At the GGA-PBEsol level, Cu3BaO4 (Cmmm) (+1% biaxial strain in the (010) plane) shows a DOS near EF (about ±0.2 eV) of 0.332 states/eV per atom, a near-EF spin polarization of 1.11 %, a largest atomic spin magnetic moment of 0.205 μB, a strain energy of 1.371 meV/atom and a direction-averaged in-plane stress σip (positive for tension) of 1.458 GPa. According to r²SCAN, CoPt3 (C2/m) has a DOS near EF (about ±0.2 eV) of 0.936 states/eV per atom, a ⟨vF⟩ of 3.831 10⁵ m/s, a near-EF spin polarization of -35.97 % and a largest atomic spin magnetic moment of 2.235 μB. In the lab, CoPt3 (Pm-3m) shows an ordered moment of 1.64 μB (for Co, polarized neutron diffraction). According to rMS-RPBEl, Hf2ZrN (Cmmm) (+1.2% uniaxial strain along [010]) has a DOS near EF (about ±0.2 eV) of 0.436 states/eV per atom, a ⟨vF⟩ of 3.976 10⁵ m/s, a strain energy of 1.582 meV/atom and a tension-positive uniaxial stress of 2.431 GPa. At the DFT-LDA level, CuZr2P (Amm2) shows a DOS near EF (about ±0.2 eV) of 0.626 states/eV per atom and a ⟨vF⟩ of 3.618 10⁵ m/s. At the GGA-PBEsol level, AlPtV6 (Pm-3) shows a DOS near EF (about ±0.2 eV) of 1.383 states/eV per atom, a polycrystalline shear modulus in the Voigt-Reuss-Hill approximation of 97.27 GPa, a Young's modulus E in the Hill approximation of 252.5 GPa, a c11 of 366.7 GPa, a c12 of 128.7 GPa and a c44 of 84.96 GPa. At the SCAN+rVV10 level, MoTaAs2 (Imm2) (+1% biaxial strain in the (100) plane) shows a DOS near EF (about ±0.2 eV) of 0.340 states/eV per atom, a ⟨vF⟩ of 4.991 10⁵ m/s, a strain energy of 3.314 meV/atom and a direction-averaged in-plane stress σip (positive for tension) of 3.238 GPa. According to DFT-LDA, NbTiSe4 (P2/m) (+2% biaxial strain in the (001) plane) has a DOS near EF (about ±0.2 eV) of 0.522 states/eV per atom, a strain energy of 8.158 meV/atom and a direction-averaged in-plane stress σip (positive for tension) of 3.103 GPa. At the HSE level, InZn2Ca (P4/mmm) shows a DOS near EF (about ±0.2 eV) of 0.426 states/eV per atom, a polycrystalline shear modulus in the Voigt-Reuss-Hill approximation of 26.40 GPa, a Young's modulus E in the Hill approximation of 65.25 GPa, a c11 of 70.81 GPa, a c12 of 22.58 GPa and a c13 of 29.92 GPa. According to r2SCAN+SOC, CaTiZnGa (F-43m) has a DOS near EF (about ±0.2 eV) of 0.633 states/eV per atom, a largest atomic spin magnetic moment of 1.020 μB and a maximum absolute local orbital moment of 0.019 μB. At the DFT-LDA level, GaIn2BSb4 (Pmm2) shows a DOS near EF (about ±0.2 eV) of 0.065 states/eV per atom. At the HSE level, LaNb2Ru3 (P4/mmm) shows a DOS near EF (about ±0.2 eV) of 0.512 states/eV per atom, a polycrystalline shear modulus in the Voigt-Reuss-Hill approximation of 78.01 GPa, a Young's modulus E in the Hill approximation of 203.7 GPa, a c11 of 337.5 GPa, a c12 of 102.3 GPa and a c13 of 92.46 GPa. According to HSE, GaCuRhTi (F-43m) (+1.2% biaxial strain in the (111) plane) has a DOS near EF (about ±0.2 eV) of 0.617 states/eV per atom, a ⟨vF⟩ of 3.814 10⁵ m/s, a strain energy of 3.492 meV/atom and a direction-averaged in-plane stress σip (positive for tension) of 3.464 GPa. At the r²SCAN level, Cu4ZrLi (F-43m) shows a DOS near EF (about ±0.2 eV) of 0.558 states/eV per atom. At the r²SCAN level, GaAgPd2 (I4/mmm) shows a DOS near EF (about ±0.2 eV) of 0.241 states/eV per atom and a ⟨vF⟩ of 10.44 10⁵ m/s. According to DFT-LDA, Cu3Nb (I4/mmm) has a DOS near EF (about ±0.2 eV) of 0.356 states/eV per atom, a ⟨vF⟩ of 4.121 10⁵ m/s, a polycrystalline shear modulus in the Voigt-Reuss-Hill approximation of 57.33 GPa, a Young's modulus E in the Hill approximation of 157.1 GPa, a ν_VRH of 0.370 and a longitudinal acoustic velocity (polycrystalline average) of 5.435 km s⁻¹. According to GGA-PBEsol, CaF2-type Ga2Pt (+1% uniaxial strain along [001]) has a DOS near EF (about ±0.2 eV) of 0.379 states/eV per atom, a ⟨vF⟩ of 10.54 10⁵ m/s, an isotropically averaged Drude plasma energy of 8.290 eV, a basal-plane Drude plasma energy ħω_p of 8.214 eV, an ωp ∥ c of 8.439 eV and a ⟨ρλ⟩ (orientational average) of 8.046 10⁻¹⁶ Ω m². According to vdW-DF3-opt1, Al3InN2As2 (P3m1) (at 20 GPa) has a DOS near EF (about ±0.2 eV) of 0.095 states/eV per atom. At the DFT-LDA level, hexagonal vanadium disilicide (+2% biaxial strain in the (11-20) plane) shows a DOS near EF (about ±0.2 eV) of 0.614 states/eV per atom, a strain energy of 14.38 meV/atom and a direction-averaged in-plane stress σip (positive for tension) of 8.973 GPa. At the HSE12s level, Ca2SrSi (P4/mmm) (on the lattice of SrCa2Ga) shows a DOS near EF (about ±0.2 eV) of 0.816 states/eV per atom and a ⟨vF⟩ of 3.927 10⁵ m/s. According to r²SCAN, gamma-CuTi (-3% biaxial strain in the (110) plane) has a DOS near EF (about ±0.2 eV) of 0.537 states/eV per atom, a ⟨vF⟩ of 4.175 10⁵ m/s, a strain energy of 24.90 meV/atom and a direction-averaged in-plane stress σip (positive for tension) of -10.27 GPa. At the GGA-PBEsol level, Ag2Zr2Ca (I4/mmm) shows a DOS near EF (about ±0.2 eV) of 1.057 states/eV per atom, an isotropically averaged Drude plasma energy of 3.942 eV, a basal-plane Drude plasma energy ħω_p of 4.258 eV, an ωp ∥ c of 3.221 eV, a ⟨ρλ⟩ (orientational average) of 12.57 10⁻¹⁶ Ω m² and a ρ0λ within the basal plane of 11.44 10⁻¹⁶ Ω m². According to vdW-DF-C09, full-Heusler AlNi2Mn has a DOS near EF (about ±0.2 eV) of 0.678 states/eV per atom, a ⟨vF⟩ of 4.185 10⁵ m/s, a near-EF spin polarization of -32.14 % and a largest atomic spin magnetic moment of 3.137 μB. According to r2SCAN+SOC, RhV5Si2 (P-4m2) (on the lattice of V5RhGa2) has a DOS near EF (about ±0.2 eV) of 0.701 states/eV per atom. At the DFT-LDA level, HgAs4Sb4S (R3m) shows a DOS near EF (about ±0.2 eV) of 0.240 states/eV per atom. At the GGA-PBEsol level, SrErIr4 (F-43m) (remark: doubtful) shows a DOS near EF (about ±0.2 eV) of 1.839 states/eV per atom and a near-EF spin polarization of -53.51 %. At the HSE level, InMnNO (Pmc2_1) (on the lattice of MgInNO) shows a DOS near EF (about ±0.2 eV) of 0.044 states/eV per atom, a near-EF spin polarization of 83.53 % and a largest atomic spin magnetic moment of 4.202 μB. According to r²SCAN, Al2CuTi (P4/mmm) has a DOS near EF (about ±0.2 eV) of 0.436 states/eV per atom, a ⟨vF⟩ of 4.892 10⁵ m/s, a polycrystalline shear modulus in the Voigt-Reuss-Hill approximation of 83.43 GPa, a Young's modulus E in the Hill approximation of 205.2 GPa, a c11 of 216.7 GPa and a c12 of 78.71 GPa. At the DFT-LDA level, RhNb (P4/mmm) (+3.6% shear strain between [100] and [001]) shows a DOS near EF (about ±0.2 eV) of 0.833 states/eV per atom and a ⟨vF⟩ of 5.969 10⁵ m/s. According to HSE, TiPd2Zn (I4/mmm) has a DOS near EF (about ±0.2 eV) of 0.227 states/eV per atom and a ⟨vF⟩ of 3.194 10⁵ m/s. According to r2SCAN+rVV10, Al4Co (R-3m) has a DOS near EF (about ±0.2 eV) of 0.416 states/eV per atom, a near-EF spin polarization of -23.77 % and a largest atomic spin magnetic moment of 1.049 μB. At the GGA-PBEsol level, AlGa2ZnCa (I-4m2) (+1.5% biaxial strain in the (001) plane) shows a DOS near EF (about ±0.2 eV) of 0.223 states/eV per atom, a strain energy of 3.373 meV/atom and a direction-averaged in-plane stress σip (positive for tension) of 1.914 GPa. According to LDA+U+SOC, YMnCo4 (F-43m) has a DOS near EF (about ±0.2 eV) of 1.375 states/eV per atom, a largest atomic spin magnetic moment of 3.463 μB and a maximum absolute local orbital moment of 0.092 μB.